Computed values

HSE predicts that K₂O₇Si₂Sr₂ in P3̄1m has a calculated minimum direct energy gap of 6.17 eV.

strained cells' stresses (r2SCAN) predicts that rock-salt lithium chloride has an input longitudinal modulus for the AMSET calculation of 67 GPa.

r²SCAN gives OsZr₅ in C2/m an ω_p,mid/ω_p,max (principal values) of 0.74, a solar absorptance α_s (flat surface) of 40 %, a luminous transmittance in daylight (200 nm film) of 0.00 %, a localised surface plasmon Q factor (−ε_1/ε_2) for 555 nm light of 0.00, a spectral reflectance at 555 nm of 53 % and a polarization contrast in reflectance at 555 nm of 3 points.

When InGaP2 (alloy, F-43m) is measured, the electron mass is 0.092 m_e (film, optically detected cyclotron resonance). a calculation of effective masses (r2SCAN on HSE06's structure, without spin-orbit coupling) gives CuAu-ordered InGaP2 in P-4m2 a conduction-band density of states effective mass of 0.11 mₑ, a density of states effective mass of holes m_dh of 0.90 mₑ, a direction-averaged hole mass of 0.40 mₑ, a minimum energy separation to the next conduction band for states near the CBM of 0.56 eV, an effective electron mass m_n* in the direction of lowest mass of 0.11 mₑ and a heaviest principal electron mass of 0.14 mₑ.

Boltzmann equation in r2SCAN, with Sr's mass set to 137.3 gives Hf₇O₁₆Sr₂ in R3̄ (temperature: 300, mass of: Sr, mass: 137.3) an average lattice thermal conductivity at room temperature (BTE, r2SCAN) with the atomic mass of one element changed of 5.89 W/mK, a largest principal value of the r2SCAN BTE lattice thermal conductivity tensor at room temperature with the mass of one element artificially altered of 6.73 W/mK, a κ_lat along the lowest-conductivity axis (T = 300 K, BTE, r²SCAN, mass of one atomic species changed) of 5.47 W/mK, a ratio of maximum to minimum directional lattice thermal conductivity at room temperature from the Boltzmann transport equation with r2SCAN and an altered atomic mass for one element of 1.23, an orientationally averaged lattice thermal conductivity κ_l at room temperature with monoisotopic elements and mass substitution on one species (Peierls–Boltzmann equation, r2SCAN) of 5.90 W/mK and an average frequency-normalised phonon broadening at room temperature from Boltzmann transport in r2SCAN with a modified mass for one element of 2.40 %.

r2SCAN, from the elastic constants gives Al₃BaNdO₇ in Cmm2 a polycrystalline longitudinal sound velocity of 6.39 km s⁻¹, a polycrystalline transverse sound velocity of 3.46 km s⁻¹ and a Debye temperature θ_D calculated from elastic constants of 474 K.

r²SCAN predicts that CdLaO in P4/nmm has an E_f of -2.14 eV atom⁻¹.

derived from AMSET without the carriers' screening of phonons (r2SCAN's bands fitted to HSE06's, with spin-orbit coupling), and from the phonons' Boltzmann equation (r2SCAN+rVV10) predicts that zinc-blende ZnTe has a figure of merit zT at 600 K and optimal hole doping, with κ_l scaled from its 300 K value of 0.099.

r2SCAN+rVV10 predicts that BaBiPd₂ in Pmmn has a mean atomic volume of 26.3 Å^3/atom.

In the lab, HoCoO3 (Pnma) shows a volume of 10.27 Å³/atom (diffraction). r²SCAN predicts that HoCoO3 in Pnma has a mean atomic volume of 10.1 Å^3/atom.

r²SCAN gives Ga₉Rh₃Y₂ in Cmcm a shear modulus of 72 GPa and an E of 181 GPa.

r2SCAN+rVV10 predicts that AgInSe₃Zn in Cm has a shear modulus of 17 GPa and an E of 46 GPa.

r2SCAN's bands fitted to HSE06's (with spin-orbit coupling) gives In₆O₁₂Te in R3̄ an input bandgap (HSE06+SOC) of 2.87 eV.

r²SCAN predicts that As₂MnTi in P3̄m1 has a shear modulus of 63 GPa and an E of 152 GPa.

HSE gives CuV2O6 in P-1 an E_f of -2.03 eV atom⁻¹.

r2SCAN with the gap of HSE06, with independent particles gives B1 yttrium nitride an imaginary refractive index k of the film at 365 nm of 0.87 and a Re(ñ) of the film at 365 nm of 2.60.

r²SCAN gives a (213̄0)-oriented dinickel germanide surface in P6₃/mmc (treated as non-magnetic) a specific surface energy of 1.57 J/m².

r2SCAN with the gap of HSE06, with independent particles gives MgRu2O6 in P42/mnm an imaginary refractive index k of the film at 248 nm of 1.19 and a Re(ñ) of the film at 248 nm of 1.62.

Meep, on r2SCAN+rVV10 gives Nd₄Sb₃ in I4̄3d a photomask dense-line image contrast of 92.8 % and a two-pitch best-focus delta of the mask of 9.0 nm.

DD-RSH-CAM with spin-orbit coupling predicts that Al₂InN₃ in P6₃mc has a calculated energy band gap of 2.93 eV.

r²SCAN gives a (100)-oriented Ba₃O₁₂Ta₄ surface in Im3̄m a specific surface energy of 1.15 J/m².

HSE gives Ag₂AsKO₄ in I4̄2m a calculated energy band gap of 1.74 eV.

r²SCAN predicts that Cr₄PbS₈ in F4̄3m has a mean atomic volume of 20.6 Å^3/atom.

r2SCAN+rVV10 predicts that P₆Sb₄Se₁₈ in P2₁/c has a total magnetic moment per atom of 0.00 Bohr magnetons per atom.

r2SCAN+rVV10 gives BeNaSb in P6₃/mmc a lattice thermal conductivity along the most conductive direction at room temperature (BTE, r2SCAN) of 10.60 W/mK.

r2SCAN+U with independent particles and r2SCAN+U's gap, at long wavelengths predicts that Cu2As2O7 in C2/m has a Δn(ω→0) in the IPA of 0.178 and an independent-particle refractive index in the long-wavelength limit of 1.97.

r2SCAN+rVV10 gives Ca₆InZn₂ in Immm a ρ_calc of 2.90 g/cm3, an E_compound − E_competing phases of 19 meV per atom, an atomization energy per atom of 2.40 eV atom⁻¹ and a density of states at the Fermi level of 0.59 per eV per atom.

Boltzmann equation in the hybrid HSE06 gives Mg₂O₃V in P3̄m1 (remark: without scattering by spins) a lattice thermal conductivity anisotropy ratio κ_max/κ_min at room temperature (BTE, HSE06) of 1.35, a lattice thermal conductivity along the least conductive direction at room temperature (BTE, HSE06) of 23.76 W/mK and a HSE06 lattice thermal conductivity κ_lat at room temperature, averaged over x, y and z of 29.35 W/mK.

r2SCAN+DMFT at 600 K with no U on the anions predicts that N₅ScTi₄ in C2/m (double counting: following, bands: r2scan, kelvin: 600, wavelength: 5000) has a band gap in the paramagnetic state (DMFT optics) of 0.0 eV, a reflectivity at 5000 nm (DMFT) of 94 %, an optical absorption coefficient α at λ = 5000 nm (DMFT) of 54.4 per μm, a DMFT optical conductivity integrated up to 0.5 eV, normalized to the band-structure value of 96 %, a solar absorptance α_s of a planar surface (DMFT) of 33.5 % and a light transmittance τ_v (metal film, thickness 10 nm, DMFT) of 73 %.

r²SCAN predicts that Pd₅Se₈ in F4̄3m has a width of the photon-energy range with indefinite permittivity of 0.00 eV, a CIE 1976 a,b chroma of 5, a CIELAB L* of 78, an a* of 5, a b* value of 1 and a minimum plasma energy over polarizations of 1.48 eV.

GGA-PBEsol gives C₂CrTi in R3̄m a mean atomic volume of 8.9 Å^3/atom.

HSE06+D3 gives Ga₂S₅ in C2/c a calculated energy band gap of 2.55 eV.